{"formula": "L21 Co₂TiGa", "xc": "r2SCANh", "remark": "in its own antiferromagnetic order", "total magnetic moment per atom [μB/atom]": 0.0, "observed": "saturation moment per atom = 0.1875 μB"}
{"formula": "tetragonal Zn₃P₂", "xc": "DFT (r2SCAN)", "a-axis length [angstrom]": 8.039, "observed": "a = 8.089, c = 11.407 Å (D5_9)"}
{"formula": "perovskite SmScO₃", "xc": "r2SCAN+D3", "static εr": 23, "observed": "static permittivity = 18 (perovskite, single crystal)"}
{"formula": "β-GaS", "sg": "P6₃/mmc", "xc": "rev-vdW-DF2", "longitudinal acoustic velocity (vL) [km/s]": 4.01, "transverse sound speed cT [km/s]": 2.36, "characteristic Debye temperature Θ [K]": 256, "observed": "Debye temperature = 215 K (hexagonal)"}
{"formula": "LuSi", "sg": "Cmcm", "case": "at the r2SCAN geometry", "xc": "RPA", "heat of formation [eV per atom]": -0.7}
{"formula": "fcc Pb", "xc": "revPBE", "bulk modulus B [GPa]": 36, "observed": "bulk modulus = 43.4 GPa (single crystal, from elastic constants)"}
{"formula": "PtSe₂", "sg": "P-3m1", "xc": "r2SCAN+D4", "atomic volume [Å³/atom]": 22, "observed": "volume = 20.18 Å³/atom (diffraction)"}
{"formula": "A15 Ti₃Ir", "xc": "r2SCAN+rVV10, corrected for spin-orbit coupling", "heat of formation [eV per atom]": -0.6}
{"formula": "Nb₂SnC MAX phase", "xc": "vdW-DF2", "a-axis length [angstrom]": 3.368, "c-axis length [angstrom]": 14.021, "observed": "a = 3.24, c = 13.8 Å (MAX phase)"}
{"formula": "spinel MnFe2O4", "sg": "Fd-3m", "xc": "PBE0", "remark": "of the electrons alone, at long wavelengths", "optical index n": 2.29, "optical birefringence": 0.000, "observed": "refractive index = 2.3 (jacobsite, at 589 nm)"}
{"formula": "bcc Ta", "xc": "r2SCANh", "total magnetic moment per atom [μB/atom]": 0.0}
{"formula": "covellite CuS", "sg": "P6₃/mmc", "case": "at the r2SCAN geometry", "xc": "hybrid DFT (HSE06)", "calculated bandgap energy [eV]": 0.0}
{"formula": "BaHo2ZnO5", "sg": "Pnma", "xc": "revPBE+D3", "static εr": 20, "observed": "static permittivity = 17.2 (ceramic, at 9.8 GHz)"}
{"formula": "cubic double perovskite Sr₂AlNbO₆", "xc": "DFT (r2SCAN)", "E_coh [eV per atom]": 6.36}
{"formula": "perovskite YTiO₃", "sg": "Pnma", "xc": "revPBE+D3", "heat of formation [eV per atom]": -3.2}
{"formula": "Na₂Be₄(B₂O₅)(BO₃)₂", "sg": "P1", "xc": "vdW-DF3-opt2", "atomic volume [Å³/atom]": 10}
{"formula": "L21 Ru₂VGe", "xc": "r2SCAN+rVV10", "heat of formation [eV per atom]": -0.4}
{"formula": "Pd₂Si", "sg": "P-62m", "xc": "MS2", "a-axis length [angstrom]": 6.463, "c-axis length [angstrom]": 3.455, "observed": "a = 6.497 Å (Fe2P type (C22), Pd-rich limit)"}
{"formula": "CdI2-type MgI₂", "sg": "P-3m1", "xc": "DFT-PBEsol", "a-axis length [angstrom]": 4.131, "c-axis length [angstrom]": 7.032, "observed": "a = 4.14, c = 6.9 Å (CdI2 type)"}
{"formula": "K₆Yb₃P₅S₂₀", "sg": "C2/c", "xc": "r2SCAN+D4", "Yb spin moment [μB]": 0.75}
{"formula": "LiNO₃", "sg": "R-3c", "xc": "r2SCAN+D3", "a-axis length [angstrom]": 4.653, "c-axis length [angstrom]": 14.818, "observed": "a = 4.68, c = 15.23 Å (G0_1 type)"}
{"formula": "Ti₃GeC₂", "sg": "P6₃/mmc", "xc": "r2SCANh", "a-axis length [angstrom]": 3.082, "c-axis length [angstrom]": 17.761, "observed": "a = 3.07, c = 17.76 Å"}
{"formula": "dolomite CaMg(CO₃)₂", "xc": "r2SCAN+D3", "heat of formation [eV per atom]": -2.4, "observed": "formation enthalpy = -2326.3 kJ/mol (298.15 K)"}
{"formula": "LiCa₃OsO₆", "sg": "R-3c", "xc": "r2SCAN, corrected for spin-orbit coupling", "heat of formation [eV per atom]": -2.5}